First-principles data

crystal	symmetry	case	method	remark	result	experiment
Si2CGe	R3m	-	GGA-PBEsol	-	volume 14.7 Å³/atom	-
PdCuIn	P3m1	fixed NiCuIn cell	GGA-PBEsol	-	density of states within about 0.2 eV of the Fermi level 0.318 states/eV per atom	-
AlCo2Ni	P2_1/m	-	GGA-PBEsol	-	volume 11.1 Å³/atom	-
ordered Ba0.5Ca0.5GaBi	P2/m	ε_[100] = +1.2%, uniaxial	GGA-PBEsol	-	volume 30.6 Å³/atom	-
YGa2	P6/mmm	-	GGA-PBE	-	volume 21.2 Å³/atom	volume 21.10 Å³/atom (diffraction)
In4GaAlN6	P3m1	uniaxially strained by +2% along [11-20], zero transverse strain	GGA-PBE	-	hole mass (harmonic mean over directions) 0.151 m_e	-
Ge2PBr	-	isolated sheet, uniaxial strain of -2.4% parallel to the shortest primitive vector	SCAN	-	ionization energy 5.68 eV	-
Ti2N2O	Cc	-1.2% biaxial strain in the (001) plane	GGA-PBE	-	energy relative to the unstrained cell 4.443 meV/atom; mean in-plane stress, positive in tension -5.420 GPa	-
GaAl7N8	P3m1	-2.25% biaxial strain in the (0001) plane, other dimensions held	HSE06@PBE	-	computed smallest direct gap 4.937 eV	-
TaCo	Pm-3m	-	PW91	not the ground state	net magnetic moment 0.79 μB/atom	-
Ti2Zr2MoC5	R3m	(0001) biaxial strain, ε = +1.5%	MACE-MPA-0 (machine-learned potential)	-	energy relative to the unstrained cell 7.463 meV/atom; mean in-plane stress, positive in tension 6.902 GPa	-
ordered Sn0.125Si0.875	Pm	(100) biaxial strain, ε = +1.5%	GFN1-xTB (tight binding)	-	volume 23.5 Å³/atom	-
ordered ThNBr0.5Cl0.5	P2_1/m	(001) biaxial strain, ε = -1.5%	GGA-PBEsol	-	mean electron effective mass 0.61 m_e	-
W2F5	P4/mmm	-	GGA-PBEsol	-	bulk modulus 111 GPa	-
alpha-germanium telluride	R3m	ε_[0001] = -1.2%, uniaxial	RPBE	-	volume 29.1 Å³/atom	unstrained GeTe (Fm-3m): volume 27.27 Å³/atom (diffraction)
Co2GeSi	P21	-1.5% uniaxial strain along [001]	GGA-PBE	-	density of states within about 0.4 eV of the Fermi level 0.441 states/eV per atom; energy relative to the unstrained cell 1.995 meV/atom; uniaxial stress, positive in tension -3.683 GPa	-